Computed values

PBEsol run on SnGeSTe [R3m], (11-20) surface, 8.3 Å film finished: mean distance to the nearest neighbour = 2.576 Å, distance between the film's outermost nuclei = 6.353 Å, shortest distance between two atoms = 2.443 Å
SevenNet-l3i5 (machine-learned potential) run on WMo2 [C2/m, no. 12] finished: volume = 16 Å³/atom
PBE run on Ge3Si3N8 [R-3m, no. 166], neutral vacant Ge site (Vac(Ge)) (4-fold site), 28 atoms per supercell (remark: doubtful) finished: net spin moment of the cell = 0.112 μB, largest spin moment on one atom = 0.035 μB
PBE run on TiNbC2 [P4/mmm, no. 123], (110) facet, 8.8 Å thick film finished: theoretical band gap = 0.0 eV
PBE+D3(BJ) run on MoSSe [P3m1, no. 156], Sb replacing Mo (Sb(Mo)) (site 1 of 4), on 1 of 12 sublattice sites finished: substitution energy = 4.7 eV
HSE06 run on Sb4S4BrI3 [Pm, no. 6], As replacing S (As(S)) (site 3 of 4), on 1 of 8 sublattice sites (remark: doubtful) finished: net spin moment of the cell = 0.998 μB
WC run on SnSi3 [R-3m, no. 166], neutral vacant Si site (Vac(Si)) (next to 1 Si and 3 Sn), 32-atom simulation cell, Sn-rich chemical potentials (remark: doubtful: it includes the strain energy of another functional's geometry) finished: formation energy = 1.3 eV
r²SCAN+D3(BJ) run on HfSSe [P2_1/m, no. 11], Te replacing S (Te(S)), on 1 of 8 sublattice sites finished: substitution energy = 1.5 eV
RPBE run on LaMnSi2 [Cmcm, no. 63], (001) facet, 6.0 Å thick film finished: work function = 3.1 eV
PBEsol run on Cs2InAlCl6 [Fm-3m, no. 225] finished: bulk modulus = 24 GPa
revPBE run on Hf3Zr2N5 [R-3m], O substituting for N (next to 6 Hf), 20% O finished: density of states within about 0.4 eV of the Fermi level = 0.344 states/eV per atom
PBEsol run on KCdCl3 [Pm-3m, no. 221] finished: highest zone-centre vibration of the computed cell = 307.1 cm⁻¹
r²SCAN+D3(BJ)-ATM run on TiPtSe4 [P-3m1, no. 164], Sb replacing Pt (Sb(Pt)), on 1 of 6 sublattice sites (remark: doubtful: it includes the strain energy of another functional's geometry) finished: substitution energy = 0.9 eV
HSE06 run on NbMoReS6, 2D sheet finished: theoretical widest gap near the Fermi level = 1.607 eV, theoretical gap between filled and empty levels = 1.607 eV
r2SCAN run on HfZr2TiO8 [I-42m] finished: theoretical widest gap near the Fermi level = 3.908 eV, theoretical gap between filled and empty levels = 3.908 eV
PBE+D3(BJ) run on Ga2TeSe [P-3m1] finished: lowest optical phonon at the zone centre (negative if imaginary) = 19.40 cm⁻¹
PBE run on NbCu [P6_3/mmc, no. 194], (11-20) facet, 8.0 Å thick film finished: density of states within about 0.2 eV of the Fermi level = 0.751 states/eV per atom
PBEsol run on Cr2AsSb [Pmn2_1, no. 31] finished: density of states within about 0.2 eV of the Fermi level = 0.585 states/eV per atom, spin polarisation near the Fermi level = -12.40 %, largest spin moment on one atom = 2.454 μB
WC run on ZnCd3Te3Se [R3m, no. 160] (remark: doubtful: it includes the strain energy of another functional's geometry) finished: energy of mixing from ZnCd3Te4 and ZnCd3Se4 in the P-43m structure = 10.88 meV/atom
HSE06 run on hexagonal Na3Sb, (10-11) facet, 8.3 Å thick film finished: electron affinity = 2.3 eV; vs lab value: Na3Sb (P63/mmc): electron affinity = 2.1 eV
LDA run on FeSe [P4/nmm, no. 129], 2D sheet, 2L (remark: doubtful) finished: work function = 4.5 eV; vs lab value: FeSe (P4/nmm): work function = 5.05 eV (on the (001) face, by laser photoemission, on a cleaved crystal)
MACE-MPA-0 (machine-learned potential) run on Fe6CoNiB8 [C2] finished: bulk modulus = 249 GPa
PET-OMat-S (machine-learned potential) run on Ni2In3 [P-3m1, no. 164], (0001) facet, 10.6 Å thick film finished: surface energy = 0.9 J/m2
r2SCAN run on YRh2 [Fd-3m, no. 227], La replacing Y (La(Y)), 12.5% La-doped finished: lattice constant a = 7.526 Å, mean distance from the doped site to its 16 nearest neighbours = 3.181 Å, change in volume per atom = 0.889 %